In experiments on HfSi2 (Cmcm), the volume is 16.23 Å³/atom (diffraction).
Task: estimate the SCAN+rVV10 result for HfSi2 (P6_422).
Answer: mean atomic volume 15.8 Å^3/atom

Q: What does DFT (LDA) give for Li2AlF5 (P4/mmm) (remark: without LO-TO splitting)?
A: The highest-frequency Γ mode without LO–TO splitting is 884 cm⁻¹.

Task: estimate the optB88-vdW result for HfIrSn (F-43m).
Answer: lowest optical phonon frequency at Γ (imaginary shown as negative) 135.6 cm⁻¹

Q: What does r2SCAN+SOC give for MnIn2 (P4/mmm)?
A: The average DOS within approximately ±0.2 eV of the Fermi level is 0.509 states/eV per atom, the highest spin moment of any atom is 3.675 μB and the magnitude of the largest atomic orbital magnetic moment is 0.011 μB.

Q: What does DFT (r2SCAN) give for Mg2PdPtH8 (C2/m)?
A: The mass per unit volume is 5.330 g/cc, the mean NN distance is 1.692 angstrom, the unit-cell parameter a is 8.761 angstrom, the lattice constant b is 4.555 angstrom, the unit-cell edge length c is 5.975 angstrom and the cell angle beta (conventional cell) is 110.6 °.

Q: What does DFT (r2SCAN) give for GdCuO2 (P6_3/mmc) (external pressure of 3 GPa)?
A: The lowest optical phonon frequency at Γ (imaginary shown as negative) is 24.43 cm⁻¹.

Q: What does N12 give for Pb5SnTe6 (C2/m) (remark: doubtful)?
A: The effective mass of electrons is 0.13 m_0.

As measured, AuSn4 (Aea2) has a volume of 24.84 Å³/atom (diffraction).
Task: estimate the hybrid DFT (HSE06) result for η-AuSn4 (Ccce).
Answer: mean atomic volume 25.4 Å^3/atom

Q: What does TASK give for MgAl2Se2S2 (P2)?
A: The hole effective mass (harmonic mean over directions) is 1.025 m_0.

Q: What does DFT (r2SCAN) give for CrMoPd8 (P4/m) (at the lattice parameters of CrMoNi8)?
A: The lowest optical phonon frequency at Γ (imaginary shown as negative) is 189.1 cm⁻¹.

Task: estimate the HSE03 result for WMoGe4 (C2/m).
Answer: computed energy band gap 0.00 eV

Q: What does EAM (force field) give for Mo2Ag2Cu (I4mm) (under uniaxial strain of +0.8% in the [001] direction) (remark: doubtful: it relaxed to a cell whose proportions differ from the given one's by over 8%)?
A: The E_strain is 0.191 meV/atom and the stress along the uniaxial loading direction (positive for tension) is 0.450 GPa.

Task: estimate the PBE0 result for ordered RbZnAs0.5Sb0.5 (P-6m2).
Answer: computed E_g^dir 0.995 eV

Experiment gives CuCNS (rhombohedral beta-CuCNS, R3m) a smallest direct gap of 3.84 eV (film, UV-vis absorption).
Q: What does RS-DDH give for CuCNS (P63mc)?
A: The computed E_g^dir is 4.084 eV.

Task: estimate the vdW-DF-cx result for Cu2PdSn (P4/mmm).
Answer: average DOS within approximately ±0.4 eV of the Fermi level 0.384 states/eV per atom

Q: What does hybrid DFT (HSE06) give for Al6N5P (P31m) ((0001) biaxial strain, ε = -1.2%)?
A: The computed energy band gap is 4.49 eV.